Calculations on FeAu (P4/nmm, no. 129) with PET-OMat-S (machine-learned potential) yield an average volume per atom of 15.1 Å³ per atom.
With rVV10, we obtain for PtNO2F6 (Cmmm, no. 65) (under 6 GPa) (remark: without LO-TO splitting) a highest optical phonon frequency at Γ of 2323 cm-1.
Calculations on Mg3ZnSn2O8 (R-3m, no. 166) with r²SCAN yield an average volume per atom of 11.3 Å³ per atom.
Calculations on Mg2Si (Fm-3m) (+3% shear strain between [001] and [110]) with PBEsol on HSE06 bands + spin-orbit coupling yield a mean mobility of electrons over crystal directions at room temperature of 492.8 cm²/Vs and an isotropically averaged hole mobility (T = 300 K) of 240.9 cm²/Vs. Experimentally, unstrained Mg2Si (Fm-3m) has an electron mobility of 405 cm²/(V s) (300 K). Experimentally, unstrained Mg2Si (antifluorite, Fm-3m) has a hole mobility of 70 cm²/(V s) (298 K).
With MACE-MPA-0 (machine-learned potential), we obtain for Ag2In4Ni2Bi3Sb (C2, no. 5) (remark: doubtful: the cell and its end members may not have kept one structure) a mixing enthalpy with respect to F222 AgIn2NiBi2 and F222 AgIn2NiSb2 of -3.091 meV atom⁻¹.
Calculations on Hf2NbTe2 (I4/mmm, no. 139) with vdW-DF2 yield a calculated band gap of 0.00 eV.
With SevenNet-l3i5 (machine-learned potential), we obtain for CdZnPb2Sb4 (I-4, no. 82) a stiffness matrix element C11 of 40.54 GPa, a stiffness matrix element C12 of 29.14 GPa, a stiffness matrix element C13 of 32.10 GPa, a stiffness matrix element C33 of 45.24 GPa and a stiffness matrix element C44 of 10.03 GPa.
Calculations on MgSn2S2Se (Immm, no. 71) with mBEEF yield an E_form of -0.65 eV per atom.
Calculations on beta-cristobalite silicon dioxide (I-42d, no. 122) (+1.5% equibiaxial strain in (110)) with GW (G0W0 from PBE) yield a calculated band gap of 8.82 eV. Experiment gives unstrained SiO2 (amorphous, fused silica) a band gap of 9.0 eV (298 K).
With MS2, we obtain for IrAlS (Pmn21, no. 31) an electron effective mass m* of 0.64 m_e.
With GGA-PBEsol, we obtain for Ru3As7P5 (P1, no. 1) (+3% uniaxial deformation along [010]) (remark: without LO-TO splitting) a highest optical phonon frequency at Γ of 418 cm-1.
With GFN1-xTB (tight binding), we obtain for SnSi5C6 (P31m, no. 157) an average volume per atom of 11.6 Å³ per atom.
With r2SCAN+D3(BJ), we obtain for O1-nickel dioxide ([1-100], [0001] shear strain component = +2.4%) (remark: without LO-TO splitting) a highest optical phonon frequency at Γ of 683 cm-1.
With BEEF-vdW, we obtain for Cu2FeBr4 (I-42m, no. 121) a largest atomic spin magnetic moment of 3.351 μB.
With GFN1-xTB (tight binding), we obtain for Al4NAs3 (Amm2) (remark: doubtful: it relaxed to a cell whose proportions differ from the given one's by over 8%) an average volume per atom of 18.3 Å³ per atom.
With PET-MAD-S 1.6 (machine-learned potential), we obtain for Ca3Ga2As4 (C2/c, no. 15) an E_form of -1.03 eV per atom.
With r²SCAN, we obtain for Sc5Al3N8 (P4mm, no. 99) an average volume per atom of 10.4 Å³ per atom.
Calculations on In3BN3P (P3m1, no. 156) (+2% equibiaxial strain in (11-20)) with MACE-MPA-0 (machine-learned potential) yield an average volume per atom of 15.8 Å³ per atom.
With PET-OMat-S+D3(BJ) (machine-learned potential), we obtain for Sn2SiS2Se4 (P3m1, no. 156) (remark: without LO-TO splitting) a highest optical phonon frequency at Γ of 445 cm-1.
With r²SCAN, we obtain for ZrSiO4 (P63mc) (remark: without LO-TO splitting) a highest optical phonon frequency at Γ of 1122 cm-1. When ZrSiO4 (zircon, tetragonal, I41/amd) is measured, the highest zone-centre phonon is 1008 cm⁻¹ (Raman spectroscopy).
Calculations on zinc blende magnesium selenide (F-43m, no. 216) (+1.2% equibiaxial strain in (111)) with r2SCAN+D3(BJ) (remark: without LO-TO splitting) yield a highest optical phonon frequency at Γ of 274 cm-1.
With LDA, we obtain for La2N (P4/mmm, no. 123) an average volume per atom of 23.3 Å³ per atom.
With r²SCAN, we obtain for Ca3GeO (Imma) an average volume per atom of 20.9 Å³ per atom. Measurements on Ca3GeO (Pm-3m) find a volume of 21.14 Å³/atom (diffraction).
With TM, we obtain for Ca2MgSnN (P4/mmm) (remark: doubtful) a DOS near E_F (about ±0.2 eV) of 0.421 states/eV per atom.